First-principles data

* cubic CaF₂, biaxially strained by -2% in the (001) plane: PET-MAD-S 1.6 (machine-learned potential) directionally averaged lattice thermal conductivity κ_L at 300 K 11.23 W m-1 K-1, lattice thermal conductivity perpendicular to the c axis at 300 K 10.87 W m-1 K-1, κ_ph ∥ c at 300 K 11.95 W m-1 K-1, directionally averaged lattice thermal conductivity at 300 K without isotope scattering 11.29 W m-1 K-1; vs measured: unstrained CaF2 (Fm-3m): thermal conductivity 9.5 W/(m K) (298 K), thermal conductivity 9.2 W/(m K) (295 K), thermal conductivity 9.71 W/(m K) (298 K)
* BN (F-43m), +1.5% biaxial strain in the (001) plane: PBEsol+D3(BJ) theoretical direct band gap 8.405 eV; vs measured: BN (hexagonal (h-BN), P63/mmc): smallest direct gap 6.4 eV (film, 300 K, photocurrent spectroscopy)
* HfSc₃N₄ (Pm3̄m): SCAN (remark: doubtful: it includes the strain energy of another functional's geometry) E_form -2.23 eV per atom
* L12 Ni₃Ge, +2.4% uniaxial strain parallel to [111]: r2SCAN (remark: doubtful) ρ_ph(300 K) in the ab plane 39.76 μΩ·cm, c-axis ρ_e-ph at 300 K 42.00 μΩ·cm, electron-phonon coupling constant λ 0.124, electronic mean free path at T = 300 K 9.875 nm
* CsCl-type MgPd (Pm-3m), +2% biaxial strain in the (001) plane: EAM (force field) cell volume per atom 17.9 Å³/atom; vs measured: unstrained MgPd (Pm-3m): volume 15.19 Å³/atom (diffraction)
* alpha-NaCoO₂: PBEsol (remark: without LO-TO splitting) highest optical phonon frequency at Γ 579 cm⁻¹; vs measured: highest zone-centre phonon 586 cm⁻¹ (powder, Raman scattering)
* TiAgGa2 (I-4m2): PBEsol ⟨ρλ⟩ (orientational average) 10.19 10⁻¹⁶ Ω m², ρλ perpendicular to the c-axis 12.42 10⁻¹⁶ Ω m², ρλ figure of merit for c-axis transport 7.499 10⁻¹⁶ Ω m², Hill-averaged Poisson ratio 0.323, longitudinal sound velocity v_l (polycrystalline) 4.763 km/s, S-wave velocity of the polycrystalline material 2.437 km/s
* rocksalt TiC, biaxially strained by +1.2% in the (001) plane: PBE cell volume per atom 10.4 Å³/atom; vs measured: unstrained TiC (Fm-3m): volume 10.13 Å³/atom (diffraction)